Q: What does vdW-DF-cx give for olivine lithium nickel phosphate?
A: The lattice parameter along the a axis is 9.969 Å, the unit-cell edge length b is 5.840 Å and the lattice constant c is 4.684 Å.
When it is measured, a = 10.032, b = 5.854, c = 4.677 Å (diffraction, on the paper's own axes).

Task: estimate the PBE+U result for K2Mo3O10 (C2/c).
Answer: lattice parameter along the a axis 14.381 Å, unit-cell edge length b 8.489 Å, lattice constant c 8.842 Å and crystallographic angle β 98.66 °